Calculations on R-Nb2O5 (ε_[010] = -2%, uniaxial) with DD-r2SCANH yield a calculated lowest direct bandgap of 5.090 eV. In experiments on unstrained Nb2O5 (orthorhombic, Pbam), the band gap is 3.5 eV.
Calculations on B2 PdAl in Pm-3m ((001) biaxial strain, ε∥ = +2.4%, ε⊥ = 0) with SG4 yield a lowest ω_opt(Γ) (< 0 if imaginary) of 212.1 1/cm.
Calculations on S3 Sc2 in C2/m ([010] axis strained by -2.25%, remaining dimensions unchanged) with r2SCAN+D3(BJ)-ATM yield a calculated lowest direct bandgap of 1.590 eV. As measured, S3 Sc2 (Fddd) has an optical gap of 2.53 eV (at an unstated temperature, by diffuse reflectance, on a powder).
Calculations on Ba2 O6 Ru1 Sc1 in Fm-3m with DFT-HSE06 (remark: not the ground state) yield a maximum spin magnetic moment on a single atom of 1.817 Bohr magnetons. Experiment gives it an ordered moment of 2.04 μB (for Ru, 3 K, neutron powder diffraction).
With DFT-PBEsol, we obtain for Ag1 Cl5 Li4 in R3m a Debye temperature from elastic wave velocities of 197.2 K.
With HSE03, we obtain for Y4RuCo in I422 (on the lattice of Sc4RuCo) a DOS near EF (about ±0.2 eV) of 0.875 states/eV per atom.
Calculations on Au1 Ni4 Sn3 in P4/mmm with DFT-r2SCAN yield a ρ_calc of 10.93 g cm⁻³, a mean nearest-neighbor separation of 2.668 Å, an a-axis lattice constant of 4.406 Å, a unit-cell parameter c of 6.164 Å and a first-shell ⟨d⟩ at the Sn site of 2.735 Å.
Calculations on Au2 Be1 S4 Sn1 in I-4 with AK13 yield a hole eff. mass (directional harmonic avg.) of 0.694 mₑ.
With DFT-r2SCAN, we obtain for Ba1 F6 V1 in R-3m (remark: doubtful) an electron effective mass m* of 7.85 mₑ.
Calculations on Ca1 Ru1 Se6 Sr2 in I4/m with mBEEF yield a calculated band gap Eg of 0.2 eV.
Calculations on Ag2 F2 Se1 Sr2 Te1 in P4mm with optB88-vdW (remark: doubtful: it includes the strain energy of another functional's geometry) yield an E_form of -2.1 eV/atom.
Calculations on Al3 Au2 Hf1 Pt1 Ti2 in Amm2 with r2SCAN+SOC yield a calculated band gap Eg of 0.0 eV.
Calculations on Cl4 Cs3 Fr1 in Cmmm with N12 yield a shear modulus (VRH average) of 6.28 GPa, a VRH Young's modulus of 16.02 GPa, a VRH Poisson's ratio of 0.276, a polycrystalline longitudinal elastic wave velocity vl of 2.365 km s⁻¹ and a shear sound speed (polycrystalline) of 1.315 km s⁻¹.
Calculations on shirokshinite (K0.5Na0.5MgSi2O5F) with DFT-HSE06 yield a calculated lowest direct bandgap of 7.265 eV.
Calculations on WSCl4 in P-1 with PET-OMAD-S+D3(BJ) (machine-learned potential) yield a cell volume per atom of 23 Å³ per atom. As measured, it has a volume of 26.27 Å³/atom (diffraction).
With HSE12, we obtain for O2 Se1 in Ama2 a calculated band gap Eg of 5.4 eV.
Calculations on Pt1 Rh1 in I41/amd with DFT-HSE06 yield a cell volume per atom of 14 Å³ per atom.
With PET-OMat-S (machine-learned potential), we obtain for YZrTi2P2 in I4mm (on the lattice of ScZrTi2P2) (remark: without LO-TO splitting) a highest Γ-point phonon frequency of 363 1/cm.
With optB88-vdW, we obtain for Au2 P1 Sr1 in I-4m2 a DOS near EF (about ±0.2 eV) of 0.496 states/eV per atom and an average Fermi velocity of 3.832 10⁵ m/s.
Calculations on VIrCo in P63/mmc (+0.75% biaxial strain in the (0001) plane) with DFT (LDA) yield a cell volume per atom of 12 Å³ per atom.
Calculations on ordered CsCaSb0.25P0.25As0.5 in I4mm with DFT (LDA) yield a polycrystalline longitudinal elastic wave velocity vl of 3.151 km s⁻¹, a shear sound speed (polycrystalline) of 1.696 km s⁻¹ and a Debye temperature from elastic wave velocities of 171.7 K.
With SevenNet-0 (machine-learned potential), we obtain for Co1 Ni5 Pt1 Ru1 in P4/mmm a shear modulus (VRH average) of 64.42 GPa, a VRH Young's modulus of 176.3 GPa, an elastic modulus C11 of 264.8 GPa, an elastic modulus C12 of 208.7 GPa, an elastic modulus C13 of 197.7 GPa and an elastic modulus C33 of 270.2 GPa.
With r2SCAN+SOC, we obtain for Ta3 W5 in P4/mmm a cell volume per atom of 17 Å³ per atom.
Calculations on InGa2PAs2 in I-4m2 with PET-OMat-S (machine-learned potential) yield an elastic modulus C44 of 43.47 GPa, a VRH Poisson's ratio of 0.262, a Vickers hardness (empirical model) of 5.086 GPa, a polycrystalline longitudinal elastic wave velocity vl of 4.620 km s⁻¹, a shear sound speed (polycrystalline) of 2.623 km s⁻¹ and a Debye temperature from elastic wave velocities of 298.5 K.
With DFT-PBEsol, we obtain for As1 B2 Ga4 N4 P1 in Cm a cell volume per atom of 12 Å³ per atom.
Calculations on Hf1 Se2 in R-3m (1 GPa) with sX-LDA yield a calculated lowest direct bandgap of 1.716 eV. Experimentally, Hf1 Se2 (1T, P-3m1) at ambient pressure has a smallest direct gap of 2.02 eV (reflectivity).
Calculations on Cd4S3Te in Cm (-1.5% uniaxial strain along [100], other dimensions held) with DFT-PBEsol yield a lowest ω_opt(Γ) (< 0 if imaginary) of 26.92 1/cm.
With DFT-r2SCAN, we obtain for C3 N3 Ta1 Ti5 in P4mm a DOS near EF (about ±0.4 eV) of 0.321 states/eV per atom.
With DD-RSH-CAM, we obtain for Cs3AuBr2 in I4/mmm a calculated lowest direct bandgap of 4.586 eV.
Calculations on MgIn2 in R32 with N12 yield a calculated band gap Eg of 0.0 eV.
Calculations on In3 P2 in P-3m1 with DFT-r2SCAN yield an E_form of 0.0 eV/atom.
With HSE06+D3(BJ), we obtain for ordered ZrS0.5Se0.5Te in P3m1 (1 GPa) a cell volume per atom of 25 Å³ per atom.